{"formula": "SiS2F12", "sg": "R-3", "xc": "optB86b-vdW", "volume [Å³ per atom]": 13.3}
{"formula": "KFe3Ti3NbO12", "sg": "R3", "xc": "r²SCAN+U", "volume [Å³ per atom]": 10.8}
{"formula": "CuMg2O3", "sg": "Immm", "xc": "r²SCAN+U", "volume [Å³ per atom]": 9.3}
{"formula": "MgHg2", "sg": "I4/mmm", "xc": "r2SCAN meta-GGA", "volume [Å³ per atom]": 21.7, "expt.": "volume 21.60 Å³/atom (diffraction)"}
{"formula": "Nb3MoC4", "sg": "Pm-3m", "xc": "r2SCAN meta-GGA", "volume [Å³ per atom]": 11.0}
{"formula": "BeSiP2", "sg": "I-42d", "xc": "HSE06 hybrid DFT", "volume [Å³ per atom]": 16.6}
{"formula": "Mg4CuAg3Sb4", "sg": "I-42m", "xc": "r2SCAN meta-GGA", "volume [Å³ per atom]": 22.2}
{"formula": "BeAu2SiSe4", "sg": "I222", "xc": "r2SCAN meta-GGA", "volume [Å³ per atom]": 23.6}
{"formula": "AgGaGe2P4", "sg": "I-42m", "xc": "r2SCAN meta-GGA", "volume [Å³ per atom]": 20.6}
{"formula": "MgAl2Te4", "sg": "I4/m", "xc": "HSE06+D3", "volume [Å³ per atom]": 29.4}
{"formula": "K3Tc4O12", "sg": "P23", "xc": "r²SCAN+rVV10", "volume [Å³ per atom]": 14.0}
{"formula": "ordered In0.5Al0.5P", "sg": "P-4m2", "xc": "r²SCAN+rVV10", "volume [Å³ per atom]": 22.8}
{"formula": "Ca4ZnSi7", "sg": "Fmm2", "xc": "r2SCAN meta-GGA", "volume [Å³ per atom]": 20.5}
{"formula": "ordered Ba0.5Ca0.5N2", "sg": "C2/m", "xc": "r2SCAN meta-GGA", "volume [Å³ per atom]": 15.6}
{"formula": "InGaO2", "sg": "R3m", "xc": "HSE06+D3", "volume [Å³ per atom]": 13.8}
{"formula": "Pb15Ti16SnO48", "sg": "P4mm", "xc": "r2SCAN meta-GGA", "volume [Å³ per atom]": 13.3}
{"formula": "Th5Sb3", "sg": "P4/mmm", "xc": "r2SCAN meta-GGA", "volume [Å³ per atom]": 31.4}
{"formula": "Ca4Ta6O19", "sg": "I23", "xc": "HSE06 hybrid DFT", "volume [Å³ per atom]": 13.7}
{"formula": "LaIr2Be2", "sg": "I4/mmm", "xc": "r2SCAN meta-GGA", "volume [Å³ per atom]": 16.0}
{"formula": "Bi4TaV3O16", "sg": "P2", "xc": "r²SCAN+U", "volume [Å³ per atom]": 13.4}
{"formula": "OF2", "sg": "Imm2", "xc": "r²SCAN+rVV10", "volume [Å³ per atom]": 13.9}
{"formula": "LaYO2Te", "sg": "I4mm", "xc": "r2SCAN meta-GGA", "volume [Å³ per atom]": 20.8}
{"formula": "TiV2O6", "sg": "Pmn21", "xc": "r²SCAN+U", "volume [Å³ per atom]": 10.1}
{"formula": "Hf4MoN2", "sg": "I4/mmm", "xc": "r2SCAN meta-GGA", "volume [Å³ per atom]": 15.1}